First-principles data

GeSi$_{5}$C$_{5}$Sn (space group No. 8) by HSEsol -> calculated smallest direct gap 0.430 eV
ordered Cd$_{0.75}$Zn$_{0.25}$S (space group No. 8), -2.4% uniaxial strain along [100] by DFT (PBEsol) -> calculated smallest direct gap 1.222 eV
CdHfO3 (space group Cm) by DFT (LDA) -> calculated smallest direct gap 2.197 eV
ScAl$_{3}$C$_{3}$ (space group No. 194), +2.25% biaxial strain in the (0001) plane by DFT (r2SCAN) (remark: doubtful: the gap is so narrow that the bands may be crossed or inverted) -> calculated smallest direct gap 1.708 eV
TiGeO$_{4}$ (space group No. 216), on the lattice of SnGeO4 by DFT (PBE) -> calculated smallest direct gap 3.642 eV
Li$_{6}$SnWS$_{8}$ (space group No. 111), on the lattice of Li6GeWS8 by DFT (r2SCAN) (remark: doubtful: the smearing may have much effect on the result) -> calculated smallest direct gap 0.372 eV
Sn$_{3}$S$_{5}$Se (space group No. 156), -2.25% biaxial strain in the (0001) plane by GW (G0W0 from PBE) -> calculated smallest direct gap 1.907 eV
K$_{2}$RbBiCl$_{6}$ (space group No. 225) by DFT (PBEsol) -> calculated smallest direct gap 3.848 eV
baddeleyite-type NbNO (space group No. 14) by DFT (LDA) -> calculated smallest direct gap 1.672 eV; vs measured: NbNO (P21/c): optical gap = 2.1 eV (at an unstated temperature, on a film)
CdZnF4 (space group I41/amd) by DFT (LDA) -> calculated smallest direct gap 2.650 eV
In3ScN4 (space group R3m) by RPBE -> calculated smallest direct gap 0.426 eV
Sn$_{2}$PtS$_{4}$Se$_{2}$, ultrathin sheet, +0.8% biaxial strain in its plane by HSE06@PBE -> calculated smallest direct gap 2.402 eV
cubic perovskite LiBaF$_{3}$, +4.5% shear strain between [110] and [001] by HSE06@PBE -> calculated smallest direct gap 8.784 eV; vs measured: unstrained LiBaF3 (Pm-3m): optical gap = 10.08 eV (single crystal, VUV absorption edge)
Sc$_{2}$BAl$_{3}$N$_{6}$ (space group No. 8) by optB88-vdW -> calculated smallest direct gap 1.984 eV
TiPtS$_{4}$ (space group No. 10) by PBE+D3(BJ) -> calculated smallest direct gap 0.355 eV
Na$_{2}$TaNbO$_{6}$ (space group No. 123) by GW (G0W0 from PBE) -> calculated smallest direct gap 3.119 eV